First-principles data

When monoclinic C₂H₄P₄ (space group Cc, no. 9) (at 1.5 GPa) is calculated with HSE06+D3 (remark: without LO-TO splitting), the maximum zone-center phonon frequency (no LO-TO splitting) is 3132 1/cm.
We ran DFT (PBEsol) on K2CdGe (space group Cmcm) (at 3 GPa) and found that its computed E_gap is 0.0 eV.
When monoclinic S₂Sb (space group C2/m, no. 12) (started as C2) is calculated with rev-vdW-DF2, the ΔE relative to C2/m is 0.71 meV/atom.
When a 2D form of AsCrS₄ (on the lattice of CrPS4) is calculated with rev-vdW-DF2 (remark: doubtful: the gap is so narrow that the bands may be crossed or inverted), the computed E_gap is 0.1 eV.
When monoclinic Au₈Pt₃ (space group C2/m, no. 12) is calculated with DFT (r2SCAN), the near-Fermi-level density of states (DOS, window half-width ≈ 0.4 eV) is 0.327 states/eV per atom.
When orthorhombic Ag₂BaPd (space group Cmcm, no. 63) is calculated with GAM, the near-Fermi-level density of states (DOS, window half-width ≈ 0.2 eV) is 0.388 states/eV per atom.
We ran DFT (LDA) on wurtzite beryllium monoxide (space group P6₃mc, no. 186) and found that its average high-frequency dielectric constant is 3.117, its direction-averaged n(0) is 1.766 and its refractive index difference ne − no is 0.018. Measurements on it find an electronic permittivity of 2.95 (square of refractive index), a refractive index of 1.72 (hexagonal, at 589 nm) and a size of the birefringence of 0.014 (single crystal).
When tetragonal MnSe₄SiTl₂ (space group I-42m, no. 121) is calculated with MS-B86bl, the net magnetic moment μ is 0.0 μB/atom.
When tetragonal Au₃FeTi₄ (space group P4/mmm, no. 123) (+1.5% biaxial strain in the (110) plane) is calculated with SevenNet-0 (machine-learned potential), the strain energy Es is 2.682 meV/atom and the average in-plane normal stress (+ tensile, − compressive) is 1.719 GPa.
When rhombohedral Ba₆Mo₂N₆O (space group R-3, no. 148) is calculated with PBEsol+DMFT, the largest persistent d-electron local moment in the paramagnet is 0.031 Bohr magnetons and the largest unscreened (instantaneous) d-shell local moment is 1.630 Bohr magnetons.
We ran hybrid DFT (HSE06) on tetragonal AgTi (space group P4/mmm, no. 123) and found that its V/N is 17 A^3/atom. Experimentally, it has a volume of 17.17 Å³/atom (diffraction).
When HfZrAg (space group P4/nmm) is calculated with hybrid DFT (HSE06), the computed E_gap is 0.0 eV.